Calculated properties

* Hg2Zn3Se4Te [R3m], at 8 GPa: r²SCAN lattice constant a 4.035 Å, lattice constant c 50.41 Å, density 7.294 g/cm³, mean distance to the nearest neighbour 2.444 Å, shortest distance from Hg to its first shell of neighbours 2.535 Å, longest distance from Hg to its first shell of neighbours 2.571 Å
* ordered ZrSSe0.5Te0.5 [P3m1]: r2SCAN+rVV10 lattice constant a 3.768 Å, lattice constant c 12.42 Å, density 4.927 g/cm³, mean distance to the nearest neighbour 2.663 Å
* Ag3 Ni1 Pd1 [P2/m], pressurized to 4 GPa: PBEsol lattice constant a 4.764 Å, lattice constant b 2.755 Å, lattice constant c 11.22 Å, density 11.13 g/cm³, mean distance to the nearest neighbour 2.670 Å, shortest distance from Ag to its first shell of neighbours 2.620 Å
* SbSCl (antimony sulfochloride) [P3m1]: rev-vdW-DF2 lattice constant a 3.906 Å, lattice constant c 5.980 Å, density 3.978 g/cm³, mean distance to the nearest neighbour 2.738 Å
* C3 N6 Y2 [C2/m], -2.4% biaxial strain parallel to (001): r²SCAN lattice constant a 13.95 Å, lattice constant b 3.688 Å, lattice constant c 5.259 Å, density 3.670 g/cm³, mean distance to the nearest neighbour 1.422 Å, shortest distance from N to its first shell of neighbours 1.204 Å
* Ge2 La1 O7 Sc1 [C2]: HSE06 lattice constant a 7.055 Å, lattice constant b 8.955 Å, lattice constant c 4.866 Å, density 4.846 g/cm³, mean distance to the nearest neighbour 1.829 Å, β of the conventional cell 100.4 °
* Au1 Cu1 Si2 Sr1 [I-4m2], uniaxially strained by +1.6% along [001]: r²SCAN lattice constant a 4.261 Å, lattice constant c 10.28 Å, density 7.193 g/cm³, mean distance to the nearest neighbour 2.631 Å, shortest distance from Sr to its first shell of neighbours 3.249 Å, longest distance from Sr to its first shell of neighbours 3.338 Å
* ordered Hf0.5Zr0.5O2 [P-4m2], pressurized to 10 GPa: r²SCAN lattice constant a 3.539 Å, lattice constant c 5.087 Å, density 8.697 g/cm³, mean distance to the nearest neighbour 2.061 Å, shortest distance from Zr to its first shell of neighbours 2.067 Å, longest distance from Zr to its first shell of neighbours 2.067 Å
* Al2 Ga3 N4 P1 [R3m]: r²SCAN lattice constant a 3.259 Å, lattice constant c 40.74 Å, density 4.654 g/cm³, mean distance to the nearest neighbour 1.957 Å, shortest distance from N to its first shell of neighbours 1.892 Å, longest distance from N to its first shell of neighbours 1.986 Å
* Ag3 Hf1 Na1 S4 [P-43m]: r²SCAN lattice constant a 6.108 Å, density 4.761 g/cm³, mean distance to the nearest neighbour 2.520 Å, mean distance from Ag to its 4 nearest neighbours 2.577 Å
* Mg1 Ni2 Zr1 [Fm-3m]: r²SCAN lattice constant a 6.208 Å, density 6.465 g/cm³, mean distance to the nearest neighbour 2.688 Å
* GaAl2P2As [I-4m2]: r²SCAN lattice constant a 3.912 Å, lattice constant c 16.60 Å, density 3.406 g/cm³, mean distance to the nearest neighbour 2.385 Å, shortest distance from P to its first shell of neighbours 2.375 Å, longest distance from P to its first shell of neighbours 2.379 Å
* TaPt2 [Cmcm], -0.75% uniaxial strain along [100]: PBEsol lattice constant a 8.328 Å, lattice constant b 4.783 Å, lattice constant c 4.783 Å, density 19.91 g/cm³, mean distance to the nearest neighbour 2.723 Å, shortest distance from Pt to its first shell of neighbours 2.712 Å; vs observed: TaPt2 (Cmcm): a = 8.403, b = 4.785, c = 4.744 Å (diffraction, on the paper's own axes)
* CuAl2-type AgIn2, -3% biaxial strain parallel to (110): r²SCAN lattice constant a 6.904 Å, lattice constant c 5.564 Å, density 8.476 g/cm³, mean distance to the nearest neighbour 2.893 Å, shortest distance from Ag to its first shell of neighbours 2.782 Å, longest distance from Ag to its first shell of neighbours 3.010 Å; vs observed: unstrained AgIn2 (γ, CuAl2 type (C16), I4/mcm): a = 6.87, c = 5.6 Å
* Br6 Cu2 Te1 [R-3]: r2SCAN+D3(BJ) lattice constant a 6.775 Å, lattice constant c 19.01 Å, density 4.840 g/cm³, mean distance to the nearest neighbour 2.385 Å, mean distance from Br to its nearest neighbour 2.339 Å
* SrTe [P63/mmc], -2.4% uniaxial strain along [11-20]: r²SCAN lattice constant a 4.668 Å, lattice constant c 8.146 Å, density 4.729 g/cm³, mean distance to the nearest neighbour 3.355 Å, shortest distance from Te to its first shell of neighbours 3.355 Å, longest distance from Te to its first shell of neighbours 3.372 Å; vs observed: unstrained SrTe (rock-salt, Fm-3m): density 4.83 g/cm³